Formula  Symmetry  Case  Functional  Remark  Result  experimental value
Rh3NiGa2  P-3m1, trigonal  -  PBEsol  -  net magnetic moment μ 0.14 Bohr magnetons per atom  -
CoNi2Hg  P4/mmm, tetragonal  in the unit cell of CoNi2Zn  PBEsol+SOC  -  DOS near EF (about ±0.2 eV) 0.885 states/eV per atom; max. atomic spin moment ms 1.578 Bohr magnetons; maximum absolute m_orb over all atomic sites 0.065 Bohr magnetons  -
W2NiPt  Pmm2, orthorhombic  under an applied pressure of 2 GPa  HSE06  -  average volume per atom 14.1 A^3/atom  -
Cr7Ni  Im-3m  -  PET-OMat-S (machine-learned potential)  without LO-TO splitting  top zone-centre optical mode 329 cm^-1  -
MgBeSnPbP4  Aem2  -  SCAN  doubtful: it includes the strain energy of another functional's geometry  ΔE relative to the I-4 configuration 22.06 meV atom⁻¹  -
CoPd2  C2/m, monoclinic  ferromagnetic  LAK  -  DOS near EF (about ±0.2 eV) 0.672 states/eV per atom; electron spin polarization in an energy window around EF -66.78 %; max. atomic spin moment ms 2.270 Bohr magnetons  -
Li2MgSiS4  I-4, tetragonal  (001) biaxial strain, ε∥ = +2%, ε⊥ = 0  r2SCAN  doubtful: two programs disagree under PBEsol  E_strain 4.351 meV atom⁻¹  -
P (phosphorus)  R-3m, rhombohedral  under uniaxial strain of +2.4% in the [0001] direction, other dimensions fixed  r²SCAN+D3(BJ)  -  E_strain 0.860 meV atom⁻¹; σ_uniaxial (tensile > 0) 0.415 GPa  -
Cu3AsS4  Fmm2, orthorhombic  -  r2SCAN  -  lattice constant a 7.434 Å; length of lattice vector b 7.436 Å; cell parameter along the c axis 10.47 Å; D_calc 4.518 g/cm3; ⟨dNN⟩ 2.264 Å  Cu3AsS4 (enargite, Pmn21): density 4.5 g/cm³ (specific gravity)
high-temperature hexagonal barium aluminate  -  -1.2% axial strain in the [0001] direction  MS2  -  average volume per atom 14.7 A^3/atom  unstrained BaAl2O4 (P6322): volume 14.82 Å³/atom (diffraction)
CaIrO3 (calcium iridate)  P6_322, hexagonal  +0.5% (0001) biaxial strain  HISS  -  DOS near EF (about ±0.2 eV) 0.373 states/eV per atom; E_strain 0.456 meV atom⁻¹; direction-averaged in-plane stress σip (positive for tension) 1.060 GPa  -
La6Zn4CdSi  Cmmm, orthorhombic  -  HSE06  -  calculated band gap 0.00 eV  -
Zr3Co4Ge4  Immm, orthorhombic  -  r2SCAN  -  lattice constant a 3.827 Å; length of lattice vector b 6.584 Å; cell parameter along the c axis 12.89 Å; D_calc 8.178 g/cm3; ⟨dNN⟩ 2.482 Å  -
Zr3Pd5  P4/mmm, tetragonal  -  PBEsol  -  ΔHf -0.75 eV atom⁻¹  -
MnHgF2  C2/m  +1% biaxial strain in the (001) plane  PBEsol  -  average volume per atom 18.8 A^3/atom  -
InAl5PAs5  P3m1, trigonal  -  GFN1-xTB (tight binding)  -  average volume per atom 22.2 A^3/atom  -